DFT results

Crystal & Symmetry & System & experimental value & Method & Remark & Maximum zone-center phonon frequency (no LO-TO splitting) [1/cm] \\
\hline
carobbiite (KF) & - & - & highest zone-centre phonon = 185.8 cm⁻¹ & PET-OMAD-S (machine-learned potential) & without LO-TO splitting & 175 \\
Ti-Rh-Al compound TiRhAl2 & P4/mmm & using the TiAgAl2 cell parameters & - & PBEsol & without LO-TO splitting & 353 \\
NaTlSe2 & R-3m & - & - & MACE-MPA-0+D3(BJ) (machine-learned potential) & without LO-TO splitting & 167 \\
cadmium chloride CdCl2 & R-3m & biaxially strained by -1.2% in the (0001) plane & - & PBE+D3(BJ) & without LO-TO splitting & 228 \\
cubic SrCl2 & - & under an applied pressure of 1.5 GPa & - & PET-OMAD-S (machine-learned potential) & without LO-TO splitting & 190 \\
Sc2InGaN4 & Cmmm & - & - & PBEsol & without LO-TO splitting & 628 \\
B2 ScCu & Pm-3m & - & - & PBEsol & without LO-TO splitting & 193 \\
cadmium selenide CdSe & Fm-3m & - & CdSe (phase not stated): zone-centre TO phonon = 171 cm⁻¹ (77 K, A1, Raman scattering) & PBEsol & without LO-TO splitting & 99 \\
CuGeP2 & I-42d & - & - & PBEsol & without LO-TO splitting & 357 \\
ordered ZnS0.5Te0.5 & R3m & - & - & PBEsol & without LO-TO splitting & 298 \\
akimotoite (MgSiO3) & R-3 & - & highest zone-centre phonon = 802 cm⁻¹ (powder, 293 K, Raman spectroscopy) & PBEsol & without LO-TO splitting & 776 \\
ordered Ta0.5Nb0.5Mo & Fm-3m & - & - & r²SCAN & without LO-TO splitting & 248 \\
Zr2As2S & P-3m1 & - & - & PBEsol & without LO-TO splitting & 294 \\
titanium boride TiB2 & P6/mmm & using the ZrB2 cell parameters & - & PBEsol & without LO-TO splitting & 738 \\
orthorhombic FeS2 & - & under an applied pressure of 10 GPa & FeS2 (Pnnm) at ambient pressure: highest zone-centre phonon = 455 cm⁻¹ (Raman scattering) & PBEsol & without LO-TO splitting & 517 \\
Ti-Ta-Co compound TiTaCo6 & P-6m2 & - & - & PBEsol & without LO-TO splitting & 308 \\
L12 LaPd3 & Pm-3m & biaxially strained by -2.4% in the (001) plane & - & PET-OMAD-S (machine-learned potential) & without LO-TO splitting & 166 \\
rock-salt PbSe & Fm-3m & (001) biaxial strain, ε_∥ = -2.4%, ε_⊥ = 0 & unstrained PbSe (Fm-3m): zone-centre TO phonon = 44 cm⁻¹ (300 K) & PBEsol & without LO-TO splitting & 83 \\
Ca-Bi compound Ca2Bi & I4/mmm & - & - & PBEsol & without LO-TO splitting & 217 \\
ordered Hf0.5Ti0.5Ge & P4/mmm & - & - & r²SCAN & without LO-TO splitting & 255 \\
Li2O & Fm-3m & - & highest zone-centre phonon = 520 cm⁻¹ (antifluorite, powder, Raman spectroscopy) & PBE & without LO-TO splitting & 521 \\
white tin (Sn) & - & (001) biaxial strain, ε_∥ = +4.5%, ε_⊥ = 0 & unstrained Sn (beta-Sn, body-centred tetragonal, I41/amd): highest zone-centre phonon = 125.1 cm⁻¹ (300 K, Raman scattering) & GFN1-xTB (tight binding) & without LO-TO splitting & 173 \\
zirconium vanadium carbide ZrVC2 & P4/mmm & - & - & SevenNet-l3i5 (machine-learned potential) & without LO-TO splitting & 619 \\
Pt-Cu-Al compound PtCuAl2 & P-6m2 & - & - & vdW-DF-C09 & without LO-TO splitting & 341 \\